Simulation summary

Formula; Space group; Case; experiment; Method; Remark; Result
C4HClN2S2; P2_1/c, No. 14; pressurized to 0.5 GPa; -; HSEsol; -; calculated bandgap energy 2.26 eV
akimotoite (magnesium metasilicate); -; uniaxial ε_[1-100] = -4.5%, ε⊥ = 0; -; PET-OMAD-S (machine-learned potential); -; "total energy per atom referenced to zero strain 25.94 meV/atom; uniaxial stress σ (positive in tension) -21.64 GPa"
Ti2Ni4InGa; P4/mmm; -; -; HSE06; doubtful: it relaxed to a cell whose proportions differ from the given one's by over 8%; V/N 13.4 Å3/atom
AuAlS2; P4_2/m, No. 84; -; -; PET-OMat-S (machine-learned potential); without LO-TO splitting; highest Γ-point phonon frequency 490 1/cm
Cu2HgSnS3Te; Cm, No. 8; +3.6% shear deformation between [001] and [010]; -; PBEsol; -; "average nearest-neighbor distance 2.370 Å; shortest S–neighbor distance in the first coordination shell 2.257 Å; longest S–neighbour distance in the first coordination sphere 2.604 Å"
Pd3In2Sn3; R-3m, No. 166; -; -; PBEsol; -; V/N 19.9 Å3/atom
C6H10Cl4N4Pt; P-1, No. 2; pressurized to 6 GPa; -; HSE06+D3; -; calculated Eg^dir 4.051 eV
ordered GeS0.25Se0.75; Cmmm, No. 65; -; -; SOGGA; -; V/N 20.5 Å3/atom
Sr2Ni4Mg3Zn3; P6/mmm; -; -; LDA (VWN); -; N(E) within ~0.4 eV of EF 0.519 states/eV per atom
MgCd2HgS4; I-42m, No. 121; uniaxially strained by -0.8% along [100]; -; vdW-DF3-opt2; -; electron effective mass m* 0.13 m_0
Cd2HgBeTe4; Cm; -; -; r²SCANh; -; calculated bandgap energy 1.48 eV
C4H7I2NS2; Cc, No. 9; -; a = 16.121, b = 5.95, c = 13.105 Å (293 K, X-ray diffraction, on the paper's own axes); r²SCAN+D3(BJ); -; "lattice parameter along the a axis 16.11 Å; length of lattice vector b 5.892 Å; lattice parameter c 12.54 Å; ρ_calc 2.697 g/cm3; average nearest-neighbor distance 1.408 Å; lattice angle β of the conventional cell 126.7 °"
Ag4In3; I4/mmm, No. 139; -; -; MACE-MPA-0 (machine-learned potential); -; wavenumber of the lowest-lying optical phonon at the Brillouin zone centre (negative if imaginary) 42.74 1/cm
PdMn; P4/mmm; -; -; MVS; -; magnetic moment per atom 0.00 μB per atom
B3AlN3Sb; Pm, No. 6; -; -; r2SCAN; -; "ρ_calc 3.958 g/cm3; average nearest-neighbor distance 1.616 Å; lattice parameter along the a axis 4.939 Å; length of lattice vector b 2.789 Å; lattice parameter c 6.809 Å; lattice angle β of the conventional cell 93.39 °"
Ba2AlSiP; P21/m; -; -; PBEsol; doubtful: the gap is so narrow that the bands may be crossed or inverted; calculated bandgap energy 0.13 eV
Sb4Se3; R-3m, No. 166; -; -; PET-OMAD-S (machine-learned potential); -; V/N 27.3 Å3/atom
SbAsSe4; P-1, No. 2; -; -; HSE06+D3; -; "ρ_calc 4.891 g/cm3; average nearest-neighbor distance 2.427 Å; lattice parameter along the a axis 5.891 Å; length of lattice vector b 8.231 Å; lattice parameter c 8.139 Å; average distance from the As site to its 5 nearest neighbors 2.779 Å"
anti-La2O3-type magnesium nitride; -; -; -; vdW-DF3-opt1; -; V/N 11.5 Å3/atom
Pb2Cd2SnSe5; P-1, No. 2; P-1 site ordering, fraction of unlike pairs = 50%; -; HSE06; -; calculated bandgap energy 0.80 eV
Co2PtAl3; P4/mmm, No. 123; -; -; PBEsol; -; "C33 251.4 GPa; C44 114.1 GPa; Poisson's ratio (Hill) 0.285; polycrystalline longitudinal elastic wave velocity vl 6.114 km/s; polycrystalline shear wave velocity 3.355 km/s; θD^el 481.7 K"
TaMoIr2Co4; Cmmm, No. 65; -; -; PET-OMat-S (machine-learned potential); without LO-TO splitting; highest Γ-point phonon frequency 241 1/cm
SnZrS2Se2; C2/m, No. 12; -; -; BEEF-vdW; -; N(E) within ~0.2 eV of EF 0.178 states/eV per atom
ordered Ga0.5Sc0.5N; P-3m1, No. 164; -; -; rev-vdW-DF2; -; bulk elastic modulus 168 GPa